DFT results

## triclinic BiSbS3 (P-1), neutral point defect Li_i, 30-atom cell, from the pure elements
LDA results
remark: doubtful: it includes the strain energy of another functional's geometry
ΔE_f: -1.3 eV

## rhombohedral Be3CdS2Te2 (R3m)
MACE-MPA-0 (machine-learned potential) results
mean atomic volume: 22 Å^3/atom

## B1 zinc monoxide
PBEsol results
mean atomic volume: 10 Å^3/atom
measured: ZnO (P63mc): volume = 11.90 Å³/atom (293 K, diffraction)

## rhombohedral GeBi2Te4 (R-3m), 2D sheet, 2 layers
LDA results
ionisation energy: 5.0 eV